Computed values

Compound  Symmetry  System  Theory  Remark  Highest zone-center phonon [cm⁻¹]  observed
BaAuN  C2/c  -  PET-OMat-S (machine-learned potential)  without LO-TO splitting  688  -
FeCo2Pd  P4/mmm, tetragonal  -  EAM (force field)  without LO-TO splitting  268  -
SrAl2ZrO6  P4/mmm, tetragonal  -  SevenNet-0 (machine-learned potential)  without LO-TO splitting  846  -
CS2  Pnma, orthorhombic  at 0.5 gigapascals  PBEsol+D3(BJ)  without LO-TO splitting  1534  CS2 (Cmce) at ambient pressure: highest zone-centre phonon = 1530 cm⁻¹ (ATR infrared)
PbZnTe2  R3m, rhombohedral  -  rVV10  without LO-TO splitting  189  -
BaSr4Y4  I4/mmm, tetragonal  -  SevenNet-l3i5 (machine-learned potential)  without LO-TO splitting  95  -
C8H2Br4O4  C2/m, monoclinic  -  SevenNet-0+D3(BJ) (machine-learned potential)  without LO-TO splitting  2435  -
AlB2-type CrB2  P6/mmm, hexagonal  -  r2SCAN  doubtful; without LO-TO splitting  890  -